DFT results

RPBE predicts that the (0001) surface of CoIr2 (space group P-3m1) (12.7 Å film) (remark: doubtful: it includes the strain energy of another functional's geometry) has a surface energy σ of 1.58 J/m².
optB88-vdW predicts that a neutral S self-interstitial (S_i) in Pb3SSe2 (space group Immm) (30-atom cell, from the pure elements) has a formation enthalpy of 0.84 eV.
PBE+D3(BJ) predicts that a sheet of InTe (space group P63/mmc) (2 layers) has a calculated band gap of 0.97 eV. Experimentally, InTe (P63/mmc) has a band gap of 2.1 eV (film, 1 layer, scanning tunnelling spectroscopy).
GGA-PBEsol gives N incorporated on the O sublattice (N_O) (site 1 of 4) in ordered Mg0.25Zn0.75O (space group Cm) (under -2.4% of biaxial strain in the (11-20) plane, 1 in 16) a M_tot per cell of 1 Bohr magnetons and a maximum site-projected spin moment of 0.460 Bohr magnetons.
HSE gives a 2D sheet of ZrSSe an IP of 6.55 eV.
GGA-PBEsol gives Si incorporated on the N sublattice (Si_N) in ordered Sc0.5Ga0.5N (space group R-3m) (1 in 14) (remark: doubtful) a M_tot per cell of 0.312 Bohr magnetons and a maximum site-projected spin moment of 0.045 Bohr magnetons.
PBE+D3(BJ) predicts that an ordered Cd0.6Hg0.4S0.6Se0.4(11-20) slab (space group R3m) (4.3 Å film) (remark: doubtful: it includes the strain energy of another functional's geometry) has a surface energy σ of 0.38 J/m².
rigid-ion Morse (force field) gives ordered Mg0.5Zn0.5O (space group P-4m2) a frequency of the highest optical mode at Γ in the computed cell of 621.7 cm-1 and a formation energy referenced to the F-43m phases of ZnO and MgO of -0.207 meV/atom.
GGA-PBE gives Sr2Pt3O8 (space group R-3m) a heat of formation of -1.34 eV atom⁻¹.
r²SCAN gives the (110) surface of SnGe (space group F-43m) (10.8 Å film, hydrogen-capped) an electron affinity of 3.79 eV.
PET-OMAD-S (machine-learned potential) predicts that Y3In2Al2GaN8 (space group Cm) has a shear modulus (VRH average) of 81.56 GPa, a polycrystalline Young's modulus (Hill) of 207.6 GPa and a frequency of the highest optical mode at Γ in the computed cell of 647.4 cm-1.
GFN1-xTB (tight binding) gives gamma-CuBr (space group F-43m) a shear modulus (VRH average) of 11.71 GPa, a polycrystalline Young's modulus (Hill) of 32.64 GPa, a second-order elastic constant C11 of 60.08 GPa, a second-order elastic constant C12 of 46.52 GPa, a second-order elastic constant C44 of 16.89 GPa and a Poisson's ratio (Hill) of 0.393. In experiments on it, the C11 is 43.5 GPa, the C12 is 34.9 GPa and the C44 is 14.7 GPa.
SevenNet-0 (machine-learned potential) gives a MoCrC2(10-10) slab (space group P-3m1) (7.3 Å film) a surface energy σ of 1.55 J/m².
GGA-PBE gives a neutral Al-on-Si antisite defect (Al_Si) in Pd4Al3Si (space group R3) (32-atom cell) a mean radial displacement of the defect's first coordination shell (positive outward) of 0.012 Å and a max. displacement of host atoms of 0.051 Å.
GGA-PBEsol predicts that Cd incorporated on the Ni sublattice (Cd_Ni) in perovskite KNiF3 (1 in 6) has an a of 4.036 Å, a mean dopant–neighbour distance over the 6 closest atoms of 2.195 Å and a ΔV/V (per-atom volumes) of 4.610 %.
GGA-PBEsol predicts that a KTiSe2(11-20) slab (space group R3m) (7.5 Å film) has a density of electronic states g(E) within roughly 0.2 eV on either side of the Fermi level of 0.341 states/eV per atom, a spin polarization near E_F of 30.20 % and a maximum site-projected spin moment of 0.873 Bohr magnetons.
rev-vdW-DF2 predicts that GeBi2Te4 (space group R-3m) has a calculated direct band gap of 0.500 eV. Experimentally, GeBi2Te4 (R-3m) has a band gap of 0.19 eV (trigonal).
LDA gives a neutral missing Te atom (v_Te) (next to 3 Ti) in TiSnS2Te2 (space group P3m1) (24-atom cell, from the pure elements) a formation enthalpy of 2.24 eV.
PET-OMat-S (machine-learned potential) predicts that a 2D sheet of Ga6Te3Se2S has a frequency of the highest optical mode at Γ in the computed cell of 284.4 cm-1.
SCAN gives ordered Sn0.125Si0.375Ge0.5 (space group Cm) (remark: doubtful: it includes the strain energy of another functional's geometry) a heat of formation of 0.07 eV atom⁻¹.
GGA-PBE predicts that a neutral missing Ga atom (v_Ga) (site 3 of 3) in ordered Ga0.5Al0.5P (space group Pm) (24-atom cell, from the pure elements) (remark: doubtful: it includes the strain energy of another functional's geometry) has a formation enthalpy of 4.20 eV.
PBE+D3(BJ) predicts that a 2D sheet of CdI2-type SnSe2 (4 layers) has a calculated direct band gap of 0.868 eV. Experimentally, bulk SnSe2 (CdI2 type, P-3m1) has a smallest direct gap of 1.97 eV (single crystal, 77 K, allowed direct transitions, optical absorption edge).
GGA-PBE gives BaSr3S4 (space group Pm-3m) a mean clamped-ion dielectric constant of 4.703, a zero-frequency electronic refractive index (directional average) of 2.169 and a Δn (n_e − n_o) of 0.000.
GGA-PBEsol predicts that CsRbNi2Cl6 (space group P-6m2) has a magnetization M of 0.40 μB/atom.